LC-ωPBE predicts that AlSb (P42/mnm) (-0.5% uniaxial strain along [110]) has a calculated E_gap of 5.41 eV. When unstrained AlSb (F-43m) is measured, the band gap is 1.6 eV.
PBEsol+D3(BJ) predicts that SrAgPO4 (Cmcm) has a calculated E_gap of 1.85 eV.
HSE06 predicts that Zn5STe4 (R3m) (+3.38% shear strain between [11-20] and [0001]) has a calculated E_gap of 1.45 eV.
HSE06 predicts that Sn2HfSiO8 (Imm2) has a calculated E_gap of 3.85 eV.
HSE06 gives LiSnBr3 (P21/m) (+1.12% shear strain between [100] and [010]) a calculated E_gap of 3.28 eV.
HSE12s+SOC predicts that Mo2N (P63/mmc) has a calculated E_gap of 0.00 eV. Experiment gives Mo2N (phase not stated) a band gap of 0 eV (a metal, no gap).
vdW-DF-cx predicts that Ba3SrTa2O9 (P-3m1) ((0001) biaxial strain, ε_∥ = +2%, ε_⊥ = 0) has a calculated E_gap of 3.24 eV.
r2SCAN gives MgZn2O3 (P3m1) (+3% biaxial strain parallel to (0001)) a calculated E_gap of 1.70 eV. Measurements on MgZn2O3 (alloy, P63mc) find a band gap of 3.99 eV (film, optical transmission).
GW (G0W0@r2SCAN) predicts that Ca2LaFeO6 (Fm-3m) (remark: not the ground state) has a calculated E_gap of 2.18 eV.
HSE06 predicts that In7P2As2Sb3 (R3m) has a calculated E_gap of 0.00 eV.
WC+SOC gives Mg2PdAg (Fm-3m) a calculated E_gap of 0.00 eV.
HSE06+D3(BJ) gives HfSn2S4Se2 (Cm) (-2.4% biaxial strain parallel to (001)) a calculated E_gap of 1.06 eV.
HSE06 predicts that SrRu2O6 (P-31m) (-3% biaxial strain parallel to (0001)) has a calculated E_gap of 0.30 eV. In the lab, unstrained SrRu2O6 (P-31m) shows a band gap of 0.4 eV (single crystal, 10 K, Ru L3 RIXS).
r2SCANh gives ScInN2 (P3m1) (-4.5% uniaxial deformation along [1-100], cell otherwise fixed) a calculated E_gap of 2.44 eV.
LDA+SOC predicts that w-boron nitride (P6_3mc) has a calculated E_gap of 4.97 eV. In experiments on BN (hexagonal, P63/mmc), the band gap is 5.96 eV (indirect).
r2SCAN predicts that Lu6TeS12 (R-3) has a calculated E_gap of 0.00 eV.
HSE06 predicts that GaAl4N2P3 (I-4m2) has a calculated E_gap of 0.57 eV.
LDA predicts that TiPdCuAu (I-4m2) has a calculated E_gap of 0.00 eV.
rVV10 predicts that MnSeF (P3m1) has a calculated E_gap of 0.00 eV.
HSE06 gives Al4NAsSb2 (R3m) a calculated E_gap of 0.00 eV.
r2SCANh predicts that HfPt3S3Se5 (Pm) has a calculated E_gap of 0.85 eV.
HSE12s gives TiV2Ru (Immm) a calculated E_gap of 0.00 eV.
HSE06 gives SrSb2SnO6 (R3) a calculated E_gap of 4.20 eV.
GW (G0W0@PBE) gives Mg4SeTe3 (I-42m) a calculated E_gap of 3.52 eV.